Computed values

With r²SCAN+U, we obtain for FeMoO4 in P2/c a minimum of the donor d character at the valence band edge and the acceptor d character at the conduction band edge of 67 %.
With r²SCAN+rVV10, we obtain for CaGa2O4 in Pmmn a ΔEf of -2.5 eV/atom.
In experiments on TlGaSe2 (I4/mcm), the volume is 26.01 Å³/atom (diffraction). Calculations on TlGaSe2 in I4/mcm with r²SCAN+rVV10 yield a V/N of 26 Å³ per atom.
With r²SCAN+U, we obtain for La4Co4O11 in P1 a V/N of 13 Å³ per atom.
With r²SCAN, we obtain for LiInGeO4 in Imma a ΔEf of -1.9 eV/atom.
Calculations on BaMgHgAs2 in I-4m2 with r²SCAN yield a ΔEf of -0.8 eV/atom.
Calculations on CdI2-type ZrSe2 with optB86b-vdW yield a total magnetic moment per atom of 0.0 μB/atom.
With PBE, we obtain for ThUOs2B6 in P-6m2 a calculated Eg of 0.0 eV.
Calculations on TiSiAs in Pnma with r²SCAN+rVV10 yield a V/N of 16 Å³ per atom.
Calculations on YMnFeSi2 in I-4m2 with r²SCAN yield a calculated density of 5.34 g cm⁻³, a formation energy ΔEcp relative to the most competing phases of 0 meV atom⁻¹, a cohesive energy (E_coh) of 4.88 eV/atom and a density of states at the Fermi level of 0.21 per eV per atom.
With constrained RPA (on r²SCAN's bands without spin), we obtain for Bi2CuO4 in Pnnm (bands: r2scan) an on-site Coulomb repulsion U in the frontier d bands from constrained RPA of 2.6 eV, a correlation strength U/W of the frontier d bands from constrained RPA of 4.21 and an energy cost of moving an electron between two ions divided by the hopping broadening of its orbitals of 4.22.
With the RPA on formation and cohesion (on PBEsol's orbitals), we obtain for LiVN2 in Pna21 a formation energy in the random phase approximation of -0.74 eV/atom and a RPA cohesive energy of 4.77 eV/atom.
Experimentally, MnRhSb (C1_b half-Heusler, F-43m) has a saturation moment per atom of 1.21 μB. With r²SCAN, we obtain for MnRhSb in P4/nmm (remark: the magnetic order is undecided) a maximum magnetic moment on an individual atom of 4.12 Bohr magnetons, a magnetization of 0.00 T, an absolute DOS spin polarization at EF of 0.0 % and a ferromagnetic stabilization energy relative to the lowest competing magnetic order of -1 meV per magnetic atom.
As measured, MnO (cubic, Fm-3m) has a formation enthalpy of -385 kJ/mol (298 K). With r²SCAN+U, we obtain for MnO in R-3m a ΔEf of -1.9 eV/atom.
With r²SCAN+U, we obtain for NiFeO(SO4) in C2/c a ΔEf of -1.5 eV/atom.
Calculations on Cs2HfS3 in Cmcm with r²SCANh yield a calculated smallest direct gap of 3.01 eV, a calculated electronic band gap Eg with SOC included of 3.01 eV, a calculated density of 4.45 g cm⁻³ and a formation energy ΔEcp relative to the most competing phases of -82 meV atom⁻¹.
Calculations on BiThTe2 in P-3m1 with r²SCAN+rVV10 yield a V/N of 39 Å³ per atom.
Calculations on AgTeF6 in Fm-3m with r²SCAN yield a ΔEf of -1.9 eV/atom.
Calculations on SnNb2O6 in C2/c with HSE06 yield a total magnetic moment per atom of 0.0 μB/atom.
With PBE, unrelaxed, we obtain for MnFeTaO6 in P-421m a mean altermagnetic splitting ⟨ΔE⟩ (GGA-PBE) of 0.105 eV, a largest altermagnetic splitting between spin-up and spin-down bands in PBE of 0.48 eV and a highest magnetic moment on any atomic site at the PBE level of 3.49 Bohr magnetons.
Calculations on LiMgNi4B3 in C222 with r²SCAN yield a ΔEf of -0.4 eV/atom.
Calculations on ZrCoSn in P-62m with PBE yield a shear modulus of elasticity of 65.3 GPa and a Young modulus of 169 GPa.
Calculations on CrTaO4 in P2/c with r²SCAN yield a calculated density of 7.71 g cm⁻³ and a cohesive energy (E_coh) of 6.64 eV/atom.
With r²SCAN+rVV10, we obtain for Sr3Hg3Bi4 in I-43d a ΔEf of -0.7 eV/atom.